A neutral Ru antisite on the P site in BBaPRu2 (I4mm, no. 107) (25-atom cell, from the pure elements) was studied in GGA-PBEsol, where its formation enthalpy equals 5.50 eV.
Within HISS, the (010) face of cobalt phosphosulfide (Pmn2_1, no. 31) (8.7 Å film) (remark: doubtful) is found to have a work function of 5.35 eV.
Within HSE06 hybrid DFT, the (110) face of Mg2MnS6Sc2 (C2/m, no. 12) (5.2 Å film) is found to have a calculated band gap Eg of 2.40 eV.
The (100) face of CuFePd3 (Cmcm, no. 63) (3.9 Å film) was studied in r2SCAN meta-GGA, where its work function equals 4.85 eV.
Sr2Pd2Bi3 (C2/m) was studied in GGA-PBEsol (remark: without LO-TO splitting), where its highest Γ-point phonon frequency equals 127 1/cm.
The (110) face of Al2AuSc3 (P4/mmm, no. 123) (4.8 Å film) was studied in r2SCAN meta-GGA, where its N(E) within ~0.2 eV of EF equals 1.069 states/eV per atom.
Within r2SCAN+rVV10, the (010) surface of AgCuNiSn (Ama2) (8.9 Å film) (remark: doubtful) is found to have a N(E) within ~0.2 eV of EF of 0.479 states/eV per atom.
CuFeGa2Rh4 (P4/mmm, no. 123) was studied in GGA-PBEsol, where its N(E) within ~0.4 eV of EF equals 0.621 states/eV per atom, its spin polarisation near the Fermi level equals -8.89 % and its maximum spin magnetic moment on a single atom equals 3.213 Bohr magnetons.
Pd4Ti4Zn (I4/mmm, no. 139) was studied in r2SCAN meta-GGA, where its E_form equals -0.48 eV per atom.
AsGa5N4 (R3m, no. 160) was studied in HSE06 hybrid DFT, where its N(E) within ~0.4 eV of EF equals 0.073 states/eV per atom.
A neutral vacancy on the Na sublattice in IrNaS2 (P-3m1, no. 164) (36-atom cell, from the pure elements) was studied in DFT-LDA (remark: doubtful: it includes the strain energy of another functional's geometry), where its formation enthalpy equals 2.00 eV.
Within HSE06 hybrid DFT, a La dopant on a Mo site (site 2 of 2) in β′-molybdic oxide (P2_1/c, no. 14) (1 in 8) (remark: doubtful) is found to have a calculated widest gap in the density of states around EF of 1.753 eV. When undoped MoO3 (Pnma) is measured, the band gap is 2.8 eV (powder, diffuse reflectance).
Within BEEF-vdW, S4Se2Sn2Zr (C2/m, no. 12) is found to have an electron band mass of 0.86 m0.
The (0001) surface of AcAt3 (P63/m) (7.4 Å film) was studied in GGA-PBEsol, where its surface energy σ equals 0.30 J m⁻².
The (110) face of In4PdY5 (P4/mmm, no. 123) (9.9 Å film) was studied in GGA-PBEsol, where its surface energy σ equals 1.03 J m⁻².
Within r2SCAN+rVV10, Pt substituting for Ir in Fe3Ir (P4/mmm) (1 in 8) is found to have a substitutional energy of -0.08 eV.
Cu2La3Zn7 (C2/m, no. 12) was studied in SCAN+rVV10, where its N(E) within ~0.4 eV of EF equals 0.545 states/eV per atom.
Al2CoCuNi (P3m1, no. 156) was studied in DFT-LDA (remark: doubtful: it includes the strain energy of another functional's geometry), where its E_form equals -0.29 eV per atom.
PdSn3Sr2 (Fmmm, no. 69) was studied in vdW-DF-cx, where its N(E) within ~0.4 eV of EF equals 0.451 states/eV per atom.
Within r2SCAN meta-GGA, a neutral Si vacancy (next to 4 Ge) in Sn2Si4CGe5 (R3) (24-atom cell, from the pure elements) is found to have a formation enthalpy of 1.48 eV.
The (100) face of Mo3V3W2 (Immm, no. 71) (4.6 Å film) was studied in vdW-DF3-opt2, where its work function equals 4.39 eV.
The (110) face of CoPt3 (P4/mmm, no. 123) (5.8 Å film) was studied in MEAM (force field), where its surface energy σ equals 2.30 J m⁻².
Within GGA-PBEsol, neutral H at an interstitial site in C4MoTaZr2 (P1, no. 1) (32-atom cell) is found to have a N(E) within ~0.4 eV of EF of 0.312 states/eV per atom.
The (010) face of AgAuS2 (C2/m, no. 12) (7.2 Å film) was studied in r2SCAN+SOC, where its work function equals 4.58 eV.
Within GGA-PBEsol, BaPd2SnSb (P4/nmm) (remark: doubtful) is found to have a N(E) within ~0.2 eV of EF of 0.488 states/eV per atom.
A Mn dopant on a Si site in wadsleyite-type zinc silicate (1 in 4) was studied in r2SCAN meta-GGA, where its lattice parameter along the a axis equals 5.752 Å, its unit-cell parameter b equals 11.73 Å, its unit-cell parameter c equals 8.339 Å, its avg. dopant–NN distance (4 neighbors) equals 1.793 Å and its lattice volume change on a per-atom basis equals 1.663 %.
Within r2SCAN meta-GGA, AsN2SZr4 (P-6m2, no. 187) is found to have an E_form of -1.69 eV per atom.
Within PET-OMat-S (machine-learned potential), AuNiZn3 (P2_1/m, no. 11) is found to have a VRH shear modulus G of 28.70 GPa, an aggregate Young's modulus Y (VRH) of 79.34 GPa, a Poisson's ratio (Hill) of 0.382, a polycrystalline P-wave velocity of 3.787 km s⁻¹, a polycrystalline shear wave velocity of 1.654 km s⁻¹ and a Debye temperature from elastic constants of 229.1 K.
Within HSE06 hybrid DFT, a neutral vacancy on the Ge sublattice (site 2 of 2) in ordered GeHf0.5Ti0.5O3 (R3m, no. 160) (40-atom cell, from the pure elements) (remark: doubtful: it includes the strain energy of another functional's geometry) is found to have a formation enthalpy of 1.50 eV.
Ag3AlGa2S5Se (P1, no. 1) was studied in PET-OMat-S+D3(BJ) (machine-learned potential), where its bulk modulus B0 equals 66 GPa.
Within GGA-PBEsol, a sheet of ReSeTe is found to have an ionization energy of 4.85 eV.
A (0001) film of Co3Pd (about 8 Å thick, with W for the outermost Pd) was studied in HSE06 hybrid DFT, where its calculated band gap Eg equals 0.00 eV.